Calculated properties

BEEF-vdW run on HfSeTe (P63mc) finished: cell volume per atom = 30.8 Å^3/atom
PBEsol run on IrPt4 (I4/m, no. 87), +1% uniaxial strain along [110] finished: cell volume per atom = 14.9 Å^3/atom
r2SCAN run on zincblende InN, at 5 GPa finished: cell volume per atom = 15.1 Å^3/atom [experimental value: InN (P63mc) at ambient pressure: volume 15.39 Å³/atom (diffraction)]
r2SCAN run on CsLiHgTe2 (Cmme, no. 67) finished: cell volume per atom = 37.1 Å^3/atom
vdW-DF2 run on MgIn2ZnF6 (Fm-3m, no. 225) finished: cell volume per atom = 14.9 Å^3/atom
EAM (force field) run on Ti3Ag (Pm-3n, no. 223), -2% biaxial strain in the (001) plane finished: cell volume per atom = 17.8 Å^3/atom [experimental value: unstrained Ti3Ag (P4/mmm): volume 17.31 Å³/atom (diffraction)]
SevenNet-0 (machine-learned potential) run on Ag8In3Sn (Imm2, no. 44) finished: cell volume per atom = 19.8 Å^3/atom
LDA run on V6AlSn (Amm2, no. 38) finished: cell volume per atom = 13.8 Å^3/atom
mBEEF run on Ag2AuTlTiSe4 (P-42m, no. 111) finished: cell volume per atom = 28.6 Å^3/atom
LDA run on SnAs2Se2Te2 (R3m) finished: cell volume per atom = 25.7 Å^3/atom
BLYP run on PdTl2Br6 (Fm-3m, no. 225) finished: cell volume per atom = 34.9 Å^3/atom
HSE06 run on ZrCo4Sn (F-43m, no. 216) finished: cell volume per atom = 14.7 Å^3/atom
EAM (force field) run on TaMo5 (Cmmm, no. 65) finished: cell volume per atom = 15.9 Å^3/atom
r²SCAN+D3(BJ) run on In4Al2AsSb5 (P3m1), +1% biaxial strain in the (0001) plane finished: cell volume per atom = 32.0 Å^3/atom
rMS-RPBEl run on SrGaTlS4 (P4/nbm, no. 125) finished: cell volume per atom = 26.3 Å^3/atom
PBEsol run on Hf2ZrTi3N6 (C2/m), -0.8% uniaxial strain along [100] finished: cell volume per atom = 10.4 Å^3/atom